First-principles data

## Cs2LiBiBr6 (space group Fm-3m), +0.5% uniaxial strain along [111]
DFT (PBEsol) results
remark: without LO-TO splitting
highest phonon wavenumber at q = 0 (without LO–TO splitting): 206 cm⁻¹

## ordered Ge0.25Si0.75O2 (space group Pmmm), applied [001]–[100] shear of +2.25%
DFT (PBEsol) results
strain energy: 2.547 meV per atom
shear component of the stress tensor: 4.390 GPa

## spinel GeFe2O4, -0.75% (111) biaxial strain
PET-OMat-S (machine-learned potential) results
volume: 11 Å³/atom
lab value: unstrained GeFe2O4 (Fd-3m): volume 10.63 Å³/atom (diffraction)

## KBeN (space group Cmce)
DFT (PBEsol) results
conduction-band effective mass: 0.41 m₀

## rhombohedral elemental antimony, at 2 GPa
DFT (PBEsol) results
remark: doubtful
density of states within about 0.2 eV of the Fermi energy: 0.083 states/eV per atom

## Ga4Zn3Mg3N8 (space group C2)
DFT (PBE) results
hole conductivity effective mass (directional harmonic mean): 0.403 m₀

## RuPb2 (space group Pnnm), on the lattice of RuSb2
DFT (PBEsol) results
density of states within about 0.2 eV of the Fermi energy: 0.513 states/eV per atom

## ordered GaSe0.5S0.5 (space group P63mc), +1.5% (0001) biaxial strain
HSE06@PBE results
calculated minimum direct energy gap: 1.620 eV

## ordered Sn0.2Si0.8C (space group P3m1), under uniaxial strain of -3% in the [1-100] direction, other dimensions fixed
PET-MAD-S 1.6 (machine-learned potential) results
strain energy: 13.56 meV per atom
uniaxial stress (tension positive): -12.95 GPa

## ordered Ta0.5Nb0.5C (space group R-3m), +1.2% (0001) biaxial strain
DFT (PBEsol) results
unit-cell parameter a: 3.181 Å
c-axis lattice parameter: 15.28 Å
mass density: 11.09 g/cc
average nearest-neighbor distance: 2.230 Å
minimum first-shell distance around Nb: 2.244 Å
maximum distance from Nb to its first-shell neighbors: 2.244 Å

## Sn3BaO4 (space group Cm), at 2 GPa
DFT (PBEsol) results
conduction-band effective mass: 0.39 m₀

## Ca3MnO4 (space group P4/mmm)
r2SCAN+rVV10 results
remark: not the ground state
net magnetic moment μ: 0.6 μB/atom